DFT results

With PBEsol, we obtain for 3C-SiC (F-43m) an a of 4.359 Å, a density of 3.215 g cm⁻³, a mean nearest-neighbour distance of 1.888 Å, a minimum first-shell coordination distance d_min of Si of 1.888 Å and a longest Si bond length in the first coordination shell of 1.888 Å. Measurements on it find a = 4.35 Å (β, cubic) and a density of 3.2 g/cm³ (3C, 300 K).

Calculations on cubic BP (+3.38% [110]/[001] shear strain) with revPBE yield a calculated min. direct gap of 2.975 eV. Measurements on BP (F-43m) find a smallest direct gap of 4.25 eV (film, photo- and electroreflectance).

Calculations on AlIn2PAs2 (I-4m2) (in the unit cell of In2GaPAs2) with PBEsol yield a calculated electronic band gap of 0.59 eV.

Calculations on ZrSiC2 (R3m) (+0.75% uniaxial strain along [0001]) with mBJ yield a directionally averaged hole effective mass (harmonic mean) of 0.759 m_e.